Computed values

Formula, Space group, System, Theory, Remark, Cell volume per atom [Å3/atom], experiment
SiGe, "P63/mmc, hexagonal", -, DFT-PBE, -, 18.4, -
gallium aluminum antimonide (GaAlSb2), "P3m1, trigonal", -, DFT-PBEsol, -, 28.9, -
TaN, P63/mmc, -3% biaxial strain in the (0001) plane, r2SCAN+rVV10, -, 10.2, unstrained TaN (P63/mmc): volume = 9.89 Å³/atom (diffraction)
KYOS, "Pmm2, orthorhombic", -, DFT-PBE, -, 27.2, -
magnesium copper arsenide (Mg3Cu3As4), "P-43m, cubic", +3% biaxial strain in the (001) plane, PET-OMat-S (machine-learned potential), -, 20.8, -
zirconium niobium nitride (ZrNbN2), "P-6m2, hexagonal", +3% biaxial strain in the (0001) plane, SevenNet-l3i5 (machine-learned potential), -, 11.9, -
ScFeF5, Cmcm, -, PBE+U, -, 14.8, -
barium titanium oxide (Ba4Ti3O10), "Cmce, orthorhombic", at 6 GPa, DFT-r2SCAN, -, 13.3, -
Al5InGa2N2As6, "Pm, monoclinic", -, DFT-PBEsol, -, 19.6, -
SnGeO4, "P-421m, tetragonal", -, SevenNet-0 (machine-learned potential), -, 11.1, -
manganese vanadium oxide (MnVO3), "R3c, rhombohedral", -, DFT-PBEsol, doubtful: two programs disagree under PBEsol, 9.9, -
MnAg2Sn intermetallic, "Fm-3m, cubic", -, DFT-PBEsol, -, 17.6, -
tantalum vanadium sulfide (TaVS5), "Pm, monoclinic", -, DFT (LDA), -, 19.5, -
Ga2S2Te, "I41md, tetragonal", +1.6% biaxial strain in the (001) plane, DFT-PBEsol, -, 25.7, -
Ba2TiSnO6, Pmm2, +0.5% uniaxial strain along [001], DFT-PBE, -, 14.0, -
tin titanium oxide (SnTi2O6), "C222, orthorhombic", -, DFT-PBE, -, 21.4, -